Calculated properties

In experiments on Y2Si2O7 (C2/m), the volume is 12.91 Å³/atom (100 K, diffraction). According to r2SCAN meta-GGA, β-YDS (space group C2/m) has a volume of 13.0 A^3/atom.

According to DFT-LDA, O4 Sb1 Sc1 (space group Cmmm) has a volume of 11.7 A^3/atom.

At the GGA-PBEsol level, Co1 Mn1 Ni1 Tl1 (space group F-43m) shows a volume of 13.5 A^3/atom.

Experiment gives LiF (Fm-3m) a volume of 8.17 Å³/atom (diffraction). According to r2SCAN meta-GGA, zinc-blende lithium fluoride (space group F-43m) has a volume of 9.8 A^3/atom.

At the GGA-PBEsol level, Al3 Co1 Ni1 Ru1 (space group P4mm) (-1% biaxial strain in the (110) plane) shows a volume of 11.9 A^3/atom.

At the PET-OMat-S (machine-learned potential) level, CsKAg2ZrS4 (space group P2) (+1.2% biaxial strain in the (010) plane) shows a volume of 29.8 A^3/atom.

According to HSE06 hybrid DFT, Li1 N1 O1 Zr1 (space group Pmmn) has a volume of 10.9 A^3/atom.

At the PET-MAD-S 1.6 (machine-learned potential) level, As4 Ge1 Hg2 Si1 (space group I-42m) shows a volume of 24.9 A^3/atom.

In the lab, Sb2Te3 (R-3m) shows a volume of 31.24 Å³/atom (diffraction). At the GGA-PBEsol level, antimony tritelluride (space group P21/m) shows a volume of 33.5 A^3/atom.

According to r2SCAN meta-GGA, Ga1 K2 Se6 Tl1 (space group Cm) has a volume of 29.6 A^3/atom.

According to HISS, C6 Mo1 Si5 (space group P3m1) has a volume of 10.5 A^3/atom.

According to DFT-LDA, RuAl2 (space group Fddd) (at 8 GPa) has a volume of 12.9 A^3/atom.